Simulation summary

D022 TaAl3 (I4/mmm) was studied in PBEsol (remark: doubtful), where its ρ(300 K) equals 23.7 μΩ-cm. As measured, it has a resistivity of 141.9 μΩ cm. Within r²SCAN+D3(BJ), CsCl-type CsBr (Pm-3m) (at 4 GPa) is found to have an effective mass of electrons of 0.48 m_0. Within PBE, B3 beryllium sulphide is found to have a calculated energy band gap of 3.15 eV. Experimentally, it has a band gap of 5.5 eV. Within Tersoff (force field), zinc-blende GaAs (F-43m) is found to have an atomic volume of 22.6 Å³/atom. Experimentally, GaAs (F-43m) has a volume of 22.59 Å³/atom (diffraction). Within r2SCAN, NiRhAl (P3m1) (remark: without LO-TO splitting) is found to have a highest optical phonon frequency at Γ of 392 cm^-1. K4H3Br (Pm-3m, #221) was studied in PBE (remark: doubtful), where its directionally averaged hole effective mass (harmonic mean) equals 4.996 m_0. Within PBEsol, t-zirconium dioxide (uniaxial ε_[110] = +3%, ε⊥ = 0) is found to have a mean nearest-neighbor separation of 2.088 angstrom, a shortest Zr nearest-neighbour distance of 2.088 angstrom and a maximum first-shell Zr–neighbour separation r_max of 2.088 angstrom. Within LDA, Ba2CuO2Br (R-3m, #166) (remark: doubtful: it includes the strain energy of another functional's geometry) is found to have an E_form of -2.26 eV atom⁻¹. Within MACE-MPA-0 (machine-learned potential), zinc-blende cadmium telluride is found to have an atomic volume of 36.8 Å³/atom. Measurements on it find a volume of 34.01 Å³/atom (diffraction). B2 TiRu (Pm-3m, #221) (external pressure of 3 GPa) was studied in PBEsol, where its lattice constant a equals 3.034 angstrom, its volumetric mass density equals 8.860 g/cc, its mean nearest-neighbor separation equals 2.627 angstrom, its shortest Ti nearest-neighbour distance equals 2.627 angstrom, its maximum first-shell Ti–neighbour separation r_max equals 2.627 angstrom and its ΔV/V equals -1.242 %. In experiments on TiRu (B2, Pm-3m) at ambient pressure, a = 3.067 Å. Within PBEsol, Ba2CuO2Cl (R-3m, #166) (+1% [0001] uniaxial strain) (remark: without LO-TO splitting) is found to have a highest optical phonon frequency at Γ of 643 cm^-1. Within PW91, cuprite copper(I) oxide is found to have a calculated energy band gap of 0.58 eV. When it is measured, the band gap is 2.1 eV (cuprite). ordered Ta0.75Nb0.25C (Pm-3m, #221) was studied in r2SCAN, where its lowest Γ-point phonon frequency excluding acoustic modes (imaginary reported as negative) equals 149.9 cm^-1. Within PET-OMat-S (machine-learned potential), 2H-aluminum nitride (biaxial ε∥ = -1%, (0001) plane) is found to have a strain energy per atom of 3.123 meV atom⁻¹ and an average in-plane stress (tensile positive) of -4.773 GPa. ordered Mg0.75Zn0.25O (P4/mmm, #123) was studied in r2SCAN, where its atomic volume equals 9.4 Å³/atom. Within PBEsol, Ca2Bi (I4/mmm, #139) is found to have a Voigt–Reuss–Hill shear modulus of 23.81 GPa, a VRH Young's modulus of 57.81 GPa, a stiffness matrix element C11 of 59.16 GPa, a stiffness matrix element C12 of 16.98 GPa, a stiffness matrix element C13 of 16.99 GPa and a stiffness matrix element C33 of 87.25 GPa.